First-principles data

rVV10 run on trigonal ZrTiSnS₆ (P3m1), [112̄0] axis strained uniaxially by -1% (remark: doubtful: the cells may differ in a second way, such as a distortion that only some of them made, so their differences needn't come from the stated change) finished: theoretical Eg^dir = 0.519 eV
hybrid DFT (HSE06) run on trigonal HgZn₃S₂Se₂ (P3m1) finished: theoretical Eg^dir = 1.812 eV
DSH run on tetragonal NaCd₂AlS₄ (I4̄2m) finished: theoretical Eg^dir = 3.868 eV
hybrid DFT (HSE06) run on half-Heusler ZrPdSn, +1% (111) biaxial strain finished: theoretical Eg^dir = 1.401 eV, E_strained − E_unstrained = 3.123 meV atom⁻¹, average in-plane normal stress (+ tensile, − compressive) = 2.433 GPa
DFT (LDA) run on monoclinic Rb₂AuCuSe₂ (C2/m), [001] axis strained uniaxially by -2% finished: theoretical Eg^dir = 1.238 eV
hybrid DFT (HSE06) run on tetragonal MgLi₂SiSe₄ (I4̄2m) finished: theoretical Eg^dir = 3.460 eV
hybrid DFT (HSE06) run on orthorhombic Rb₃K₃Hg₃Te₂Se (Imm2), at p = 3 GPa finished: theoretical Eg^dir = 2.575 eV
DFT (LDA) run on orthorhombic Ga₃AlSbAs₃ (Amm2) (remark: doubtful: the gap is so narrow that the bands may be crossed or inverted) finished: theoretical Eg^dir = 0.122 eV
DFT-PBEsol run on tetragonal Sn₅SSe₂Te₂ (I4mm), using the Pb₅SSe₂Te₂ cell parameters finished: theoretical Eg^dir = 0.258 eV
PBEsol0 run on tetragonal KBa₂BiO (P4/mmm) finished: theoretical Eg^dir = 1.335 eV
GW (G0W0@HSE06) run on rhombohedral barium zirconate (R3̄c) finished: theoretical Eg^dir = 5.161 eV; vs experiment: BaZrO3 (cubic perovskite, Pm-3m): smallest direct gap = 4.86 eV (UV-visible transmittance)
hybrid DFT (HSE06) run on rhombohedral LiRhTe₂ (R3̄m) finished: theoretical Eg^dir = 1.382 eV
HISS run on tetragonal PbGeO₄ (P4̄2₁m), using the SnGeO₄ cell parameters finished: theoretical Eg^dir = 3.559 eV
hybrid DFT (HSE06) run on trigonal silicon phosphide (P3̄m1) finished: theoretical Eg^dir = 2.642 eV; vs experiment: SiP (Cmc21): band gap = 1.71 eV
hybrid DFT (HSE06) run on LuNbS4 (C2/c) finished: theoretical Eg^dir = 1.147 eV
RS-DDH run on Rb2K3AgO2Te (Pmm2) finished: theoretical Eg^dir = 3.724 eV
DFT (LDA) run on pyrite-type ruthenium disulfide, at p = 6 GPa finished: theoretical Eg^dir = 0.738 eV; vs experiment: RuS2 (Pa-3) at ambient pressure: smallest direct gap = 1.85 eV
N12 run on trigonal MgCd₄Hg₃Se₈ (P3m1) (remark: doubtful: the gap is so narrow that the bands may be crossed or inverted) finished: theoretical Eg^dir = 0.022 eV
DD-r2SCANH run on CuGaCl4 (I-4), -2% biaxial strain in the (001) plane finished: theoretical Eg^dir = 5.513 eV
hybrid DFT (HSE06) run on rhombohedral Ba₂BiNbO₆ (R3̄), -1% (0001) biaxial strain finished: theoretical Eg^dir = 3.191 eV; vs experiment: Ba2BiNbO6 (double perovskite, R-3): smallest direct gap = 3.24 eV (film, UV-vis transmission and reflection)
DFT (LDA) run on trigonal Al₃AsSb₂ (P3m1), at p = 0.5 GPa finished: theoretical Eg^dir = 0.400 eV
GW (G0W0@r2SCAN) run on beta-cristobalite-type germania (I4̄2d), +1% (001) biaxial strain finished: theoretical Eg^dir = 7.153 eV; vs experiment: unstrained GeO2 (rutile, P42/mnm): band gap = 4.68 eV (10 K, optical absorption)
N12-SX run on rhombohedral GaAl₆P₄As₃ (R3m) finished: theoretical Eg^dir = 2.645 eV
hybrid DFT (HSE06) run on orthorhombic Cd₃Mg₂Te₅ (Imm2) finished: theoretical Eg^dir = 2.071 eV; vs experiment: Cd0.6Mg0.4Te (alloy, F-43m): band gap = 2.35 eV (film, 5 K)
DFT (r2SCAN) run on monoclinic Sr₄As₂ClBr (P2/m), -1% (100) biaxial strain finished: theoretical Eg^dir = 1.653 eV
optB88-vdW run on ilmenite cadmium metastannate finished: theoretical Eg^dir = 1.322 eV; vs experiment: band gap = 3.07 eV (ilmenite)
DFT (r2SCAN) run on tetragonal SnSi₉ (I4̄) finished: theoretical Eg^dir = 1.403 eV
DFT (r2SCAN) run on ZrO2 (Pca21), -0.5% biaxial strain in the (010) plane finished: theoretical Eg^dir = 4.541 eV; vs experiment: unstrained ZrO2 (monoclinic, P21/c): smallest direct gap = 5.3 eV (electron energy loss spectroscopy)
DFT (LDA) run on GeC (P-6m2), -3% biaxial strain in the (0001) plane, other dimensions held finished: theoretical Eg^dir = 2.118 eV
DD-r2SCANH run on Bi2Se2IBr (Pm), +2.4% uniaxial strain along [001] finished: theoretical Eg^dir = 2.498 eV
hybrid DFT (HSE06) run on monoclinic Cu₂ZnSiSeSTe₂ (Cm) finished: theoretical Eg^dir = 1.055 eV
DFT (LDA) run on BaAl2Si2O8 (P-3) finished: theoretical Eg^dir = 5.058 eV